{"compound": "AsS", "space_group": "P2_12_12_1, #19", "experimental value": "AsS (P21/c): band gap = 2.4 eV (single crystal, photoconductivity threshold)", "method": "HSE06+D3(BJ)", "calculated largest spacing between adjacent energy levels near the Fermi level [eV]": 2.288, "calculated energy separation between the highest filled and lowest empty states [eV]": 2.288}
{"compound": "MgHgSe2", "space_group": "Pmn21", "system": "I substituting for Se (next to 1 Hg and 3 Mg), 1 in 16", "method": "HSE", "calculated largest spacing between adjacent energy levels near the Fermi level [eV]": 1.108, "calculated energy separation between the highest filled and lowest empty states [eV]": 0.000}
{"compound": "Ca4IrO6", "space_group": "R-3c", "system": "Mo substituting for Ir, 1 in 4", "method": "AK13", "calculated largest spacing between adjacent energy levels near the Fermi level [eV]": 2.463, "calculated energy separation between the highest filled and lowest empty states [eV]": 0.000}
{"compound": "stannite-type CdCu2SiTe4", "system": "Sc_Cd, 1 in 4", "method": "GGA-PBEsol", "calculated largest spacing between adjacent energy levels near the Fermi level [eV]": 0.260, "calculated energy separation between the highest filled and lowest empty states [eV]": 0.000}
{"compound": "Al2Ga5N7", "space_group": "Imm2, #44", "system": "As_N (site 4 of 4), 7.14% As", "method": "HSE", "calculated largest spacing between adjacent energy levels near the Fermi level [eV]": 1.900, "calculated energy separation between the highest filled and lowest empty states [eV]": 1.900}
{"compound": "In3GaAl2P6", "space_group": "Pm", "system": "neutral P vacancy (site 2 of 6), 24-atom cell", "method": "HSE", "remark": "doubtful: a missing or small moment may come from starting with too little spin, or none", "calculated largest spacing between adjacent energy levels near the Fermi level [eV]": 0.993, "calculated energy separation between the highest filled and lowest empty states [eV]": 0.000, "total spin magnetic moment of the cell [μ_B]": 0.000, "largest local magnetic moment (spin contribution) [μ_B]": 0.000}
{"compound": "antifluorite Mg2Si", "system": "Bi_Si, 1 in 16", "experimental value": "undoped Mg2Si (antifluorite, Fm-3m): band gap = 0.77 eV (0 K)", "method": "r²SCAN", "calculated largest spacing between adjacent energy levels near the Fermi level [eV]": 0.330, "calculated energy separation between the highest filled and lowest empty states [eV]": 0.000}
{"compound": "SnGe2Si3N8", "space_group": "Imm2, #44", "system": "V_Si^{0} (4-fold site), 28-atom cell", "method": "r2SCANh", "remark": "doubtful: the cell, or its vacuum, may be too small for this result", "calculated largest spacing between adjacent energy levels near the Fermi level [eV]": 1.974, "calculated energy separation between the highest filled and lowest empty states [eV]": 0.876}
{"compound": "stannite Cu2ZnGeS4", "space_group": "I-42m", "system": "B substituting for Ge, 1 in 4", "experimental value": "undoped Cu2ZnGeS4 (stannite, I-42m): band gap = 2.25 eV (300 K, direct)", "method": "WC", "calculated largest spacing between adjacent energy levels near the Fermi level [eV]": 0.837, "calculated energy separation between the highest filled and lowest empty states [eV]": 0.000}
{"compound": "TlKS3", "space_group": "Cc, #9", "method": "TASK", "calculated largest spacing between adjacent energy levels near the Fermi level [eV]": 1.837, "calculated energy separation between the highest filled and lowest empty states [eV]": 1.837}
{"compound": "ordered MoS1.5Te0.5", "space_group": "P2/m, #10", "system": "V_S^{0} (site 1 of 3), 24-atom cell", "method": "HSE06+D3(BJ)", "calculated largest spacing between adjacent energy levels near the Fermi level [eV]": 0.301, "calculated energy separation between the highest filled and lowest empty states [eV]": 0.301}
{"compound": "PtBr2I2", "space_group": "C2/m, #12", "system": "Ga_Pt, 1 in 5", "method": "HSE06+D3(BJ)", "calculated largest spacing between adjacent energy levels near the Fermi level [eV]": 1.220, "calculated energy separation between the highest filled and lowest empty states [eV]": 0.000}
{"compound": "PtSn2S2Se4", "space_group": "P3m1, #156", "system": "V_S^{0} (next to 3 Sn), 36-atom cell", "method": "HSE", "calculated largest spacing between adjacent energy levels near the Fermi level [eV]": 0.983, "calculated energy separation between the highest filled and lowest empty states [eV]": 0.983}
{"compound": "RbK2BiI6", "space_group": "R3", "method": "r2SCAN+rVV10", "calculated largest spacing between adjacent energy levels near the Fermi level [eV]": 3.394, "calculated energy separation between the highest filled and lowest empty states [eV]": 3.394}
{"compound": "TaY3O7", "space_group": "Cmcm, #63", "method": "HSE", "calculated largest spacing between adjacent energy levels near the Fermi level [eV]": 5.104, "calculated energy separation between the highest filled and lowest empty states [eV]": 5.104}
{"compound": "Ba3W2O9", "space_group": "R-3c", "system": "Lu substituting for Ba, 1 in 6", "method": "optB88-vdW", "calculated largest spacing between adjacent energy levels near the Fermi level [eV]": 3.344, "calculated energy separation between the highest filled and lowest empty states [eV]": 0.208}